Computed values

With PBE, we obtain for Cs2HfCl6 (Fm-3m) (-1.5% biaxial strain in the (110) plane) a calculated band gap of 4.16 eV. When unstrained Cs2HfCl6 (Fm-3m) is measured, the optical gap is 5.6 eV (powder, photoluminescence excitation maximum of the intrinsic 375 nm emission).
With r2SCAN, we obtain for LiF (Fm-3m) (at 10 GPa) (remark: doubtful) a mean electron effective mass of 0.96 m_e.
With PBE+U, we obtain for CsFeGeO4 (P63) a net magnetic moment of 0.00 μB/atom.
With TPSS, we obtain for YLuSi₂O₇ (C2) (+1.6% uniaxial deformation along [001], cell otherwise fixed) a hole mass (harmonic mean over directions) of 2.652 m_e, an energy relative to the unstrained cell of -1.173 meV/atom and a uniaxial stress, positive in tension of 3.204 GPa.
With LDA, we obtain for CdSrCuO₃ (Imm2) a volume of 12.6 Å³/atom.
Calculations on Re₂S₂SeTe (P3m1) with r2SCAN+D3(BJ) yield a density of 8.894 g/cm³, a mean distance to the nearest neighbour of 2.459 Å, a lattice constant a of 3.296 Å, a lattice constant c of 12.77 Å and a mean distance from the Re site to its 6 nearest neighbours of 2.505 Å.
With PBEsol, we obtain for Li₇VAs₄ (C2/c) ([100]–[010] shear strain: +1.2%) a mean electron effective mass of 1.57 m_e.
Calculations on Cd₄HgZnS₆ (Cm) (pressurized to 2 GPa) with PBE yield a lattice constant a of 17.91 Å, a lattice constant b of 4.086 Å, a lattice constant c of 8.201 Å, a density of 5.164 g/cm³, a mean distance to the nearest neighbour of 2.472 Å and a shortest distance from Hg to its first shell of neighbours of 2.547 Å.
With PBE0@PBE, we obtain for monoclinic ZrO2 (P21/c) (-0.8% biaxial strain in the (010) plane) a calculated smallest direct gap of 6.409 eV. In the lab, unstrained ZrO2 (monoclinic, P21/c) shows a smallest direct gap of 5.3 eV (electron energy loss spectroscopy).
Calculations on L10 AuAg (+1% isotropic strain within the (100) plane) with PBE yield a volume of 18.0 Å³/atom.
With rev-vdW-DF2, we obtain for BP (P6̄m2) (remark: without LO-TO splitting) a highest zone-center phonon frequency of 966 cm-1. When BP (zinc blende, F-43m) is measured, the highest zone-centre phonon is 794 cm⁻¹ (300 K, Raman scattering).
Calculations on W4SeS7 (Cm) (-3.6% biaxial strain in the (100) plane) with PBE+D3(BJ) yield a hole mass (harmonic mean over directions) of 0.862 m_e, an energy relative to the unstrained cell of 46.17 meV/atom and a mean in-plane stress, positive in tension of -12.15 GPa.
Calculations on Ba2SrTi3O9 (Pm) (+2.4% biaxial strain in the (001) plane, other dimensions held) with MACE-MPA-0+D3(BJ) (machine-learned potential) yield an energy relative to the unstrained cell of 13.25 meV/atom and a mean in-plane stress, positive in tension of 6.377 GPa.
Calculations on RbFeTlF₆ (Imma) with r2SCAN yield a net magnetic moment of 0.00 μB/atom.
With SevenNet-0 (machine-learned potential), we obtain for ordered Hf₀.₂₅Zr₀.₇₅O₂ (R3̄m) a lowest optical phonon at the zone centre (negative if imaginary) of 77.53 cm⁻¹.
With PBEsol, we obtain for BAlNSb (Pmm2) (pressurized to 6 GPa) a lattice constant a of 2.754 Å, a lattice constant b of 3.720 Å, a lattice constant c of 5.305 Å, a density of 5.303 g/cm³, a mean distance to the nearest neighbour of 1.864 Å and a shortest distance from N to its first shell of neighbours of 1.565 Å.
Calculations on TiSiN₂O (Cc) with MACE-MPA-0+D3(BJ) (machine-learned potential) (remark: doubtful: it relaxed to a cell whose proportions differ from the given one's by over 8%) yield a volume of 13.4 Å³/atom.
With LDA, we obtain for CuCl₂ (Fm3̄m) (remark: doubtful: it includes the strain energy of another functional's geometry) an energy relative to the P4/mmm structure of 189.1 meV/atom.
Calculations on MgZn₃Cd₂O₆ (Cm) (+1% isotropic strain within the (100) plane) with PW91 yield a hole mass (harmonic mean over directions) of 0.434 m_e, an energy relative to the unstrained cell of 0.862 meV/atom and a mean in-plane stress, positive in tension of 1.239 GPa.
With PBE, we obtain for Tl₂PBr (P4/mmm) a density of states within about 0.2 eV of the Fermi level of 0.408 states/eV per atom and a mean Fermi velocity of 6.534 10⁵ m/s.
With PET-MAD-S 1.6 (machine-learned potential), we obtain for TiSi₂C₃ (P6₃mc) a shear modulus (Hill average) of 121.9 GPa, a Young's modulus (Hill average) of 301.4 GPa, an elastic constant C11 of 401.2 GPa, an elastic constant C12 of 104.6 GPa, an elastic constant C13 of 66.47 GPa and an elastic constant C33 of 434.9 GPa.
Calculations on NbV₃O₈ (Cmmm) with rev-vdW-DF2+U yield a net magnetic moment of 0.33 μB/atom.
Calculations on LaLuO₃ (C2/m) with MACE-MPA-0+D3(BJ) (machine-learned potential) yield a bulk modulus of 130 GPa.
Calculations on a 2D form of Hf₄P₂Se₃SCl₂ with PBEsol yield a calculated smallest direct gap of 0.243 eV.
Calculations on K₂PtBr₄ (P4/mmm) (+2.4% isotropic strain within the (001) plane) with PBEsol yield a volume of 34.1 Å³/atom.
Calculations on MnNbCl₆ (P3̄1m) (at the lattice parameters of MnNbBr₆) with PBE yield a net magnetic moment of 0.50 μB/atom.
With PBEsol, we obtain for In2Si2O7 (C2/m) a volume of 12.1 Å³/atom. In the lab, it shows a volume of 11.89 Å³/atom (300 K, diffraction).
With HSE06, we obtain for Hf2ZrSe6 (P-3m1) (-3% biaxial strain in the (0001) plane) (remark: doubtful: the step to a band edge, which was taken from another method's bands, may not hold here) a calculated band gap of 0.29 eV.
Calculations on WO3 (Pm-3m) with PBE yield a calculated smallest direct gap of 1.688 eV. As measured, WO3 (P21/c) has a smallest direct gap of 3.5 eV (direct optical gap, photoelectrochemical).
Calculations on Ba2AsNbO6 (P4/mmm) with PBE yield a density of 6.163 g/cm³, a mean distance to the nearest neighbour of 2.197 Å, a lattice constant a of 4.136 Å, a lattice constant c of 8.482 Å and a mean distance from the As site to its 6 nearest neighbours of 2.139 Å.
Calculations on SbAl₂NP₂ (I4̄m2) with PBE yield a density of 3.708 g/cm³, a mean distance to the nearest neighbour of 2.227 Å, a lattice constant a of 3.697 Å, a lattice constant c of 16.49 Å and a mean distance from the Sb site to its 4 nearest neighbours of 2.652 Å.
Calculations on TlBr (Pm3̄m) (at the lattice parameters of TlCl) with PBEsol (remark: doubtful) yield a static dielectric constant of 24.9. Experimentally, unstrained TlBr (cubic, Pm-3m) has a static permittivity of 29.8 (298 K).